Simulation summary

Formula & Symmetry & System & Method & Magnetic moment per atom [μ_B/atom] & measured \\
\hline
MnFeAl$_{2}$ & P4/mmm, #123 & - & PBEsol & 0.61 & MnFeAl2 (alloy, Pm-3m): saturation moment per atom 0.44 μB (2 K, SQUID) \\
Fe$_{3}$GaSi$_{2}$ & P6/mmm, #191 & (0001) biaxial strain, ε = -0.8% & LDA & 0.00 & - \\